At the N12 level, trigonal Se2Sr3Te (P-3m1) shows an electron effective mass m* of 0.37 m₀.
In experiments on BiBrS (Pnma), the volume is 26.00 Å³/atom (diffraction). According to SevenNet-0+D3(BJ) (machine-learned potential), trigonal BiBrS (P3m1) has an average volume per atom of 29.1 Å3/atom.
At the r²SCAN level, rhombohedral BiKSe2 (R3m) (under 1.5 GPa pressure) shows a lowest zone-center optical phonon frequency (negative if imaginary) of 64.32 cm-1, a relative permittivity εr (electronic contribution, averaged over directions) of 8.156 and an orientationally averaged refractive index in the long-wavelength limit of 2.856.
At the SevenNet-l3i5 (machine-learned potential) level, tetragonal CoNiRh2 (I-4m2) (keeping the CoRh2Pt lattice) shows a lowest zone-center optical phonon frequency (negative if imaginary) of 99.61 cm-1.
At the r²SCAN level, tetragonal AuMgPtSc (P4mm) shows a room-temperature resistivity of 15.5 μΩ cm.
According to GGA-PBEsol, monoclinic PbS3SnTl2 (Cm) has a Hill shear modulus of 16.55 GPa, a VRH-averaged elastic modulus E of 42.02 GPa, a max. Γ phonon freq. (computed cell) of 249.7 cm-1, an excess enthalpy over a mechanical mixture of C2/m Tl2Pb2S3 and C2/m Tl2Sn2S3 of 0.330 meV/atom, a Voigt-Reuss-Hill Poisson ratio ν_VRH of 0.270 and a polycrystalline P-wave velocity of 2.651 km s⁻¹.
According to r²SCAN, monoclinic AsIn3S2 (C2/m) has a calculated VBM–CBM gap of 0.00 eV.
According to MS0, orthorhombic AgHf2Ni (Amm2) has a calculated VBM–CBM gap of 0.00 eV.
At the TPSS level, rock-salt BaO (Fm-3m) shows an average volume per atom of 21.3 Å3/atom.
According to PET-OMat-S+D3(BJ) (machine-learned potential), trigonal ordered Rb0.5K0.5AgSe (P-3m1) has an E_f of -0.67 eV/atom.
According to LDA, trigonal ordered Zr0.5Hf0.5S1.5Te0.5 (P3m1) (-0.5% equibiaxial strain in (0001)) has an average volume per atom of 23.0 Å3/atom.
According to HSE06, Pt2AgGa2 (P-3m1) (on the lattice of Pt2ZnGa2) has a calculated VBM–CBM gap of 0.00 eV.